With a learned potential, on slabs that it relaxed and DFT didn't, we obtain for Be8Se9 (space group Cm) a ⟨γ⟩_Wulff (MLIP-relaxed slabs, not DFT-relaxed) of 0.49 J m-2, a percentage area of the dominant form in the equilibrium habit, from slabs optimised with a machine-learned interatomic potential and not DFT of 57 %, a Wulff shape flatness (MLIP-relaxed slabs, no DFT relaxation) of 2.35, an elongation of the Wulff polyhedron based on surface slabs relaxed by a machine-learned force field instead of DFT of 1.47 and a sphericity Ψ of the Wulff construction from slabs optimized with a machine-learned interatomic potential and not with DFT of 0.75.

Calculations on the (010) monoclinic sodium metagermanate surface (space group No. 9) with r²SCAN (remark: perhaps lowered by a distortion) yield a surface energy of 0.8 J m-2.

With r²SCAN, we obtain for Sc3B4Br (space group P-6m2) a shear modulus of 124 GPa and a Young's modulus of 284 GPa.

With r²SCAN, we obtain for tetragonal ScNbSi (space group No. 129) a V/N of 19 Å³ per atom.

With r²SCAN, we obtain for tetragonal Pd₃Hg (space group No. 139) a formation energy from the elements of -0.2 eV/atom.

With r²SCAN, we obtain for a neutral N vacancy in RbB4CN3 (space group Cmcm) a total magnetic moment change ΔM upon vacancy formation of 1 μB.

With r²SCAN+U+rVV10, we obtain for monoclinic Cu₁₂Al₁₃SiO₂₇F (space group No. 6) an interlayer slip barrier per unit area of 1.81 meV Å⁻² and an interlayer sliding barrier (at the harder gap if there are two) of 1.81 meV Å⁻².

With HSE, we obtain for orthorhombic Cs₂GeAs₂ (space group No. 72) a theoretical lowest direct bandgap of 1.92 eV and a theoretical band gap with SOC of 1.62 eV.

Calculations on cubic GaMo₄S₈ (space group No. 216) with r²SCAN yield a V/N of 18 Å³ per atom. In the lab, it shows a volume of 17.77 Å³/atom (diffraction).

Calculations on Ge31NbTe8Se24 (space group R3m) with r²SCAN+rVV10 yield a V/N of 24 Å³ per atom.

Calculations on trigonal Ta₆Au₅C₄ (space group No. 164) with r²SCAN yield a formation energy from the elements of -0.4 eV/atom.

Calculations on monoclinic beryllium diphosphide (space group No. 15) with the study of doping limits (r²SCAN+rVV10, against HSE06's band edges) yield a p-type doping limit above the VBM of -0.66 eV and an n-type dopability limit below the conduction-band minimum (CBM) of -0.91 eV.

With rev-vdW-DF2, we obtain for rhombohedral CaZnPbAs₂ (space group No. 160) a V/N of 26 Å³ per atom.

Calculations on orthorhombic AlB₁₂C₆N₁₀ (space group No. 38) with r²SCAN yield a bulk modulus B0 of 119 GPa.

With GGA-PBEsol, we obtain for CsNiV3O9 (space group P-6c2) a theoretical VBM–CBM gap of 1.1 eV.

With r²SCAN+rVV10, we obtain for orthorhombic Ba₂Zr₂SeS₅ (space group No. 26) a ρ of 4.55 g/cm^3, an energy relative to the most stable decomposition products of 8 meV atom⁻¹ and an E_coh per atom of 5.55 eV/atom.

With r²SCAN, we obtain for cubic Ba₃Bi₄O₁₂ (space group No. 229) a formation energy from the elements of -1.7 eV/atom.

Calculations on tetragonal LaScGe (space group No. 139) with r²SCAN yield a shear modulus of 43 GPa and a Young's modulus of 106 GPa.

With r²SCAN, we obtain for orthorhombic LiRu₂O₄ (space group No. 62) (remark: the magnetic order is undecided) a net magnetization of 0.0 μB/atom.

With r²SCAN, we obtain for the point defect Vac_N⁰ in rhombohedral Li₂Mg₂Hf₃N₆ (space group No. 166) a total magnetic moment change ΔM upon vacancy formation of 0.00 μB.

With r²SCAN+rVV10, we obtain for orthorhombic HfTi₂Fe₆Si₃ (space group No. 71) a bulk modulus B0 of 248 GPa.

Calculations on tetragonal copper magnesium tin selenide (space group No. 121) with r²SCAN+rVV10 yield a formation energy from the elements of -0.6 eV/atom.

With GGA-PBEsol, we obtain for Sc5Ta6N12 (space group R-3m) a net magnetization of 0.0 μB/atom.

With r²SCAN, we obtain for Mg2BeAsBrCl2 (space group P-3m1) a ρ of 3.10 g/cm^3, an energy relative to the most stable decomposition products of 14 meV atom⁻¹ and an E_coh per atom of 3.43 eV/atom.

With r²SCANh, we obtain for hexagonal AgIn₈Al₇O₂₄ (space group No. 187) a net magnetization of 0.0 μB/atom.

Calculations on tetragonal Ba₄SrH₄(CN₂)₃ (space group No. 127) (gap: HSE06, wavelength: 589, thickness: 500) with r²SCAN yield a theoretical Kane energy at the minimum direct band gap of 0.00 eV.

With r²SCAN, we obtain for monoclinic gallium antimonate (space group No. 14) a shallow-acceptor binding energy (hydrogenic effective-mass model) of 225.24 meV, an effective Bohr radius of a hydrogenic acceptor of 2.8 Å, a hydrogenic donor ionization energy ED of 28.58 meV, an aB* of a hydrogen-like donor of 20.4 Å and an effective static dielectric constant seen by a point charge of 12.3.

Calculations on tetragonal Ba₂Gd₇Sb₅Te₄ (space group No. 139) with r²SCAN yield a V/N of 33 Å³ per atom.

With r²SCAN, we obtain for BaCaZr2O6 (space group Pmn21) a theoretical VBM–CBM gap of 4.3 eV.

Calculations on LaReO4(CO3) (space group Iba2) with r²SCAN+rVV10 yield a formation energy from the elements of -2.3 eV/atom.

Calculations on tetragonal ordered Ba₀.₅Sr₀.₅Te (space group No. 123) with HSE yield a theoretical lowest direct bandgap of 2.35 eV and a theoretical band gap with SOC of 2.05 eV.

With HSE, we obtain for monoclinic dicalcium aluminosilicate (space group No. 9) a theoretical lowest direct bandgap of 5.69 eV.